DFT results

compound	space group	experiment	method	electronic permittivity
α-tellurium dioxide	P4<sub>1</sub>2<sub>1</sub>2, no. 92	electronic permittivity 5.38 (alpha, tetragonal paratellurite, single crystal, along c, 300 K, FT-IR reflectance)	r²SCAN0	4.37
InI (indium(I) iodide)	Cmcm, no. 63	electronic permittivity 7.7	revPBE+D3	10.1
cubic boron arsenide	-	-	B3LYP	8.85
scheelite SrWO4	I41/a	-	RPBE	3.28